Simulation summary

Crystal & Space group & Case & Theory & Remark & Computed minimum direct band gap [eV] & experimental value \\
\hline
Pb2SSe & - & sheet & HSE & - & 1.813 & - \\
Zr$_3$TiS$_8$ & #25 & - & GGA-PBE & - & 1.056 & - \\
Ge$_3$Si & #12 & [001] axis strained uniaxially by +2% & GFN1-xTB (tight binding) & doubtful: the gap is so narrow that the bands may be crossed or inverted & 0.031 & - \\
double perovskite strontium magnesium molybdate & #87 & [100] axis strained uniaxially by -2.4% & GGA-PBE & - & 2.377 & unstrained Sr2MgMoO6 (I4/m): band gap 2.7 eV (powder, diffuse reflectance) \\
germanium selenide & - & atomically thin sheet & GGA-PBEsol & - & 0.891 & - \\
Rb2PbSeSO6 & R-3m & - & HSE & - & 4.572 & - \\
lithium oxide & #224 & - & HSE & - & 4.655 & - \\
double perovskite barium calcium tungstate & #225 & cell parameters taken from Sr$_2$CaWO$_6$ & HSE06@PBE & - & 4.757 & unstrained Ba2CaWO6 (I4/m): optical gap 3.6 eV (at room temperature, from the onset of optical absorption) \\